CeNi2Al3 (P6/mmm): calculated and measured properties

Lattice constant a. In the lab it is 5.28 Å (CaCu5 type superstructure) and 5.329 Å (polycrystal, powder X-ray diffraction). Calculations give 5.304 Å with BEEF-vdW, 5.247 Å with r2SCAN+rVV10, 5.194 Å with revPBE+D3, 5.253 Å with r2SCAN, 5.395 Å with vdW-DF2, 5.187 Å with LDA, 5.347 Å with HSE06, 5.232 Å with AM05, 5.291 Å with PBE, 5.323 Å with revPBE, 5.232 Å with PBEsol, 5.407 Å with B3LYP, 5.343 Å with PBE0 and 5.223 Å with PBE+D3.

Band gap. Experiment gives 0 eV (metallic, no gap). Calculations give 0.00 eV with PBEsol, 0.00 eV with r2SCAN, 0.00 eV with LDA+SOC, 0.00 eV with PBE, 0.00 eV with LDA and 0.00 eV with HSE06.

Lattice constant c. Measurements give 4.04 Å (CaCu5 type superstructure) and 4.052 Å (polycrystal, powder X-ray diffraction). Calculations give 4.002 Å with PBE+D3, 4.01 Å with PBE0, 4.022 Å with r2SCAN, 3.998 Å with PBEsol, 3.954 Å with LDA, 3.99 Å with revPBE+D3, 4.018 Å with vdW-DF3-opt2, 3.956 Å with HSE06+D3, 4.01 Å with HSE06, 3.992 Å with r2SCAN0, 4.068 Å with BLYP, 4.043 Å with PBE, 4.005 Å with r2SCAN+D3 and 4.034 Å with B3LYP.